Calculated properties

formula & symmetry & system & functional & result & expt. \\
\hline
tetragonal ordered Ge0.25Si0.75 & P-4m2, no. 115 & ε_biax = -0.75% in the (001) plane & WC & volume 20.6 Å³/atom & - \\
tetragonal GaP & P4_2/mnm, no. 136 & - & r2SCAN+D3(BJ)-ATM & computed band gap 1.44 eV & GaP (zincblende, F-43m): band gap 2.25 eV (300 K) \\
orthorhombic Cr5Cu & Cmmm, no. 65 & - & r2SCAN meta-GGA & density of states within about 0.2 eV of the Fermi level 0.860 states/eV per atom & - \\
hexagonal Ti2BP & P6_3/mmc, no. 194 & - & OFR2 & density of states within about 0.2 eV of the Fermi level 0.309 states/eV per atom & - \\
tetragonal Ti6Mn4CoPd & I4/mmm, no. 139 & - & r2SCAN meta-GGA & lowest optical phonon at the zone centre (negative if imaginary) 93.14 cm⁻¹ & - \\
tetragonal NbPtAl2 & P4/mmm, no. 123 & - & RPA@r2SCAN & energy of formation -0.66 eV/atom & - \\
rhombohedral ordered In0.2Al0.8P0.2As0.8 & R3m, no. 160 & under uniaxial strain of -1.5% in the [0001] direction & HSE06 hybrid DFT & computed band gap 1.53 eV & - \\
monoclinic CsK2Co3Se6 & C2/m, no. 12 & - & PET-OMat-S (machine-learned potential) & transverse speed of sound in a polycrystal 2.222 km/s; elastic Debye temperature 260.1 K & - \\
monoclinic Rb4IrO4 & C2/m, no. 12 & - & DFT (PBEsol) & shear modulus (Hill average) 14.79 GPa; Young's modulus (Hill average) 37.94 GPa; largest spin moment on one atom 1.273 μB; Poisson's ratio (Hill average) 0.282; longitudinal speed of sound in a polycrystal 3.054 km/s; transverse speed of sound in a polycrystal 1.681 km/s & - \\
rhombohedral Hf2GaC & R-3m, no. 166 & under uniaxial strain of -1.5% in the [11-20] direction & r2SCAN meta-GGA & lowest optical phonon at the zone centre (negative if imaginary) 117.7 cm⁻¹ & - \\
rhombohedral KRb2BiF6 & R3, no. 146 & - & SCAN+rVV10 & volume 20.8 Å³/atom & KRb2BiF6 (Fm-3m): volume 20.56 Å³/atom (diffraction) \\
trigonal LaMgAg2In2 & P-3m1, no. 164 & - & WC & density of states within about 0.2 eV of the Fermi level 0.616 states/eV per atom & - \\